DFT results

[PBE] AuAgSn2 (space group P-3m1): density = 9.421 g/cm³, mean distance to the nearest neighbour = 2.854 Å, lattice constant a = 4.415 Å, lattice constant c = 5.662 Å, mean distance from the Ag site to its 8 nearest neighbours = 2.925 Å
[PBEsol] antiperovskite AlSc3C (space group #221): density = 3.238 g/cm³, mean distance to the nearest neighbour = 2.419 Å, lattice constant a = 4.467 Å, mean distance from the Sc site to its 2 nearest neighbours = 2.234 Å [expt.: a = 4.48 Å (powder)]
[PBE] ordered K0.5Li0.5NbO3 (space group #160), ordered, space group R3m, 20% unlike pairs: density = 3.597 g/cm³, mean distance to the nearest neighbour = 1.950 Å, lattice constant a = 5.823 Å, lattice constant c = 30.93 Å
[PBE] ordered Ga1.5Al0.5O3 (space group #155), ordered, space group R32, 38% unlike pairs: density = 5.651 g/cm³, mean distance to the nearest neighbour = 1.924 Å, lattice constant a = 5.002 Å, lattice constant c = 27.03 Å
[PBE+D3(BJ)] SnZrS2Se2 (space group #164): density = 5.135 g/cm³, mean distance to the nearest neighbour = 2.636 Å, lattice constant a = 3.704 Å, lattice constant c = 11.76 Å, mean distance from the Sn site to its 6 nearest neighbours = 2.593 Å
[PBE] Mg3ZnO4 (space group Cmmm): density = 4.313 g/cm³, mean distance to the nearest neighbour = 2.122 Å, lattice constant a = 6.035 Å, lattice constant b = 8.539 Å, lattice constant c = 3.023 Å, shortest distance from Zn to another atom = 2.161 Å
[PBE] ordered Hf0.6Zr0.4N (space group #166): density = 11.04 g/cm³, mean distance to the nearest neighbour = 2.266 Å, lattice constant a = 3.224 Å, lattice constant c = 39.49 Å, mean distance from the Zr site to its 6 nearest neighbours = 2.302 Å
[PBEsol] Os4TlCsO12 (space group #119): density = 8.333 g/cm³, mean distance to the nearest neighbour = 2.024 Å
[rev-vdW-DF2] CrTeO6 (space group #31): density = 5.023 g/cm³, mean distance to the nearest neighbour = 1.788 Å, lattice constant a = 3.751 Å, lattice constant b = 12.71 Å, lattice constant c = 3.821 Å, mean distance from the Cr site to its 5 nearest neighbours = 1.835 Å
[PBE] NiCo3Te4 (space group #10): density = 8.692 g/cm³, mean distance to the nearest neighbour = 2.614 Å, lattice constant a = 5.287 Å, lattice constant b = 3.948 Å, lattice constant c = 6.827 Å, β of the conventional cell = 90.08 °
[PBE] hexagonal yttrium monoaluminate (space group #194): density = 4.536 g/cm³, mean distance to the nearest neighbour = 1.946 Å, lattice constant a = 3.476 Å, lattice constant c = 11.47 Å, shortest distance from Al to another atom = 1.820 Å [expt.: a = 3.678, c = 10.52 Å (hexagonal); YAlO3 (perovskite, Pnma): density 5.35 g/cm³ (from unit-cell volume)]
[LDA] Cr3Si-type V3Ge, -1.5% (001) biaxial strain: density = 7.454 g/cm³, mean distance to the nearest neighbour = 2.345 Å, shortest distance from Ge to its first shell of neighbours = 2.587 Å, longest distance from Ge to its first shell of neighbours = 2.622 Å, strain normal to the (001) plane = 1.982 %
[rVV10] MnPS4 (space group C2/m): density = 2.837 g/cm³, mean distance to the nearest neighbour = 2.119 Å, lattice constant a = 10.94 Å, lattice constant b = 7.606 Å, lattice constant c = 6.025 Å, β of the conventional cell = 90.56 °
[PBEsol] bismuth trioxide (Bi2O3) (space group #43): density = 9.407 g/cm³, mean distance to the nearest neighbour = 2.203 Å, lattice constant a = 10.81 Å, lattice constant b = 17.03 Å, lattice constant c = 3.574 Å, mean distance from the Bi site to its 4 nearest neighbours = 2.304 Å [expt.: Bi2O3 (P21/c): density 9.33 g/cm³ (296.45 K)]
[PBE] B5As2Sb3 (space group #160): density = 5.675 g/cm³, mean distance to the nearest neighbour = 2.168 Å, lattice constant a = 3.612 Å, lattice constant c = 44.21 Å, mean distance from the B site to its 4 nearest neighbours = 2.212 Å
[PBEsol] BaPd2PSb (space group P4mm): density = 7.399 g/cm³, mean distance to the nearest neighbour = 2.676 Å, lattice constant a = 4.331 Å, lattice constant c = 6.018 Å, mean distance from the Sb site to its 5 nearest neighbours = 2.717 Å